Computed values

formula & space group & system & functional & remark & result & experiment \\
\hline
NdVO4 & I41/amd & (100) surface & r2SCAN meta-GGA & - & surface energy per unit area 0.6 J/m² & - \\
LaCoSi & P4/nmm & - & r²SCAN+rVV10 & the magnetic order is undecided & largest local moment 0.83 μ_B; J_s 0.00 T; absolute DOS spin polarization at E_F 0.00 %; energy change from FM to the most stable non-FM ordering -3 meV per magnetic atom & - \\
ordered Mg0.75Cd0.25Te & P-43m & interstitial nitrogen atom (N_i) & r²SCAN+rVV10, against HSE06's band edges & - & donor ionization energy ΔE_D from the conduction band edge 2.00 eV; acceptor CTL w.r.t. VBM 1.50 eV; energy separation between the deepest defect level and the nearest band edge 1.26 eV & - \\
Y4Ir2Pb5 & P2/m & - & r2SCAN meta-GGA & - & volume 26 Å³/atom & - \\
Sc3MoN4 & Pm-3m & - & HSE06 hybrid DFT & - & magnetization M 0.0 Bohr magnetons per atom & - \\
FeNi4Zn3 & P4/mmm & - & r2SCAN meta-GGA & - & theoretical density 8.75 g/cm³; energy relative to the most stable decomposition products 17 meV/atom; E_coh per atom 3.66 eV atom⁻¹; electronic DOS g(E_F) 0.43 per eV per atom & - \\
SrCu2GeS4(001) slab & I-42m & - & r²SCAN+rVV10 & may be polar & surface energy per unit area 1.0 J/m² & - \\
Ba16Zr3Ti12ReO48 & R3m & - & r2SCAN meta-GGA & - & volume 13 Å³/atom & - \\
CaZn10Al2 & Fmmm & (011) surface & r2SCAN meta-GGA & - & surface energy per unit area 0.9 J/m² & - \\
KCuTe & P63/mmc & - & r2SCAN meta-GGA & - & computed E_g 1.1 eV & - \\
InGa2As3 & Cc & Zn on Ga's site & a hydrogen-like model (on r²SCAN+rVV10's band mass) & a hydrogen-like estimate & energy separation between the deepest defect level and the nearest band edge 0.02 eV; zinc acceptor depth relative to the valence band edge 0.02 eV & - \\
CaAg2Ge2 & I4/mmm & - & the RPA on the rivals' mixture (on r²SCAN's orbitals) & - & ΔE_RPA relative to the competing phase mixture 50 meV/atom & - \\
orthorhombic triiron boride & Pnma & double counting: fixed, kelvin: 600 & r²SCAN+DMFT at 600 K with a fixed double counting, paramagnetic & - & band gap of the paramagnetic state from DMFT 0.0 eV & - \\
Tl2CdGeS4 & I-42m & - & r²SCAN+rVV10 & - & volume 24 Å³/atom & - \\
CdGa4Sb4Te & R3m & - & derived from HSE06, and from the study of doping limits (r²SCAN, against HSE06's band edges) & - & separation of the n-type and p-type Fermi-level pinning energies 1.17 eV & - \\
ZrAsSe & Immm & - & r2SCAN meta-GGA & - & G 67 GPa; Young's modulus E 165 GPa & - \\
Ti6CN2 & P42/mnm & W at infinite dilution & r2SCAN meta-GGA & - & enthalpy of dissolution per W atom 1.09 eV; solution enthalpy ΔH_sol of W at the solid solubility limit 1.17 eV; misfit volume of W -1.1 Å3 & - \\
Y13Co2 & C2/m & - & r2SCAN meta-GGA & - & largest local moment 1.36 μ_B; J_s 0.00 T; absolute DOS spin polarization at E_F 0.00 % & - \\
Ni2O(PO4) & I41/amd & - & r2SCAN meta-GGA & - & computed E_g 0.0 eV & - \\
Mn5Ga2Sn(114) slab & I4/mmm & - & RPBE & - & adsorption energy of atomic hydrogen at the GGA-RPBE level -0.56 eV; adsorption energy of atomic nitrogen at the GGA-RPBE level -0.62 eV; RPBE adsorption energy difference E_ads(H) − E_ads(N) 0.058 eV & - \\
Ca3Pt4Al7 & I4/mmm & - & r2SCAN meta-GGA & - & formation energy -0.8 eV atom⁻¹ & - \\
wurtzite-stannite copper cadmium tin selenide & - & - & r2SCAN meta-GGA & - & volume 25 Å³/atom & Cu2CdSnSe4 (I-42m): volume = 24.26 Å³/atom (diffraction) \\
CaLa2B2N4 & Immm & - & r²SCAN+rVV10 & - & theoretical density 5.24 g/cm³; E_coh per atom 6.16 eV atom⁻¹; electronic DOS g(E_F) 0.226 per eV per atom & - \\
Sc2InS & P63/mmc & face: (0 0 1) & r²SCAN+rVV10, with faces that a learned potential relaxed and DFT didn't & - & nanoparticle formation energy ΔE_f at a size of 5 nm, using slab models relaxed only with a machine-learned interatomic potential -1.140 eV atom⁻¹ & - \\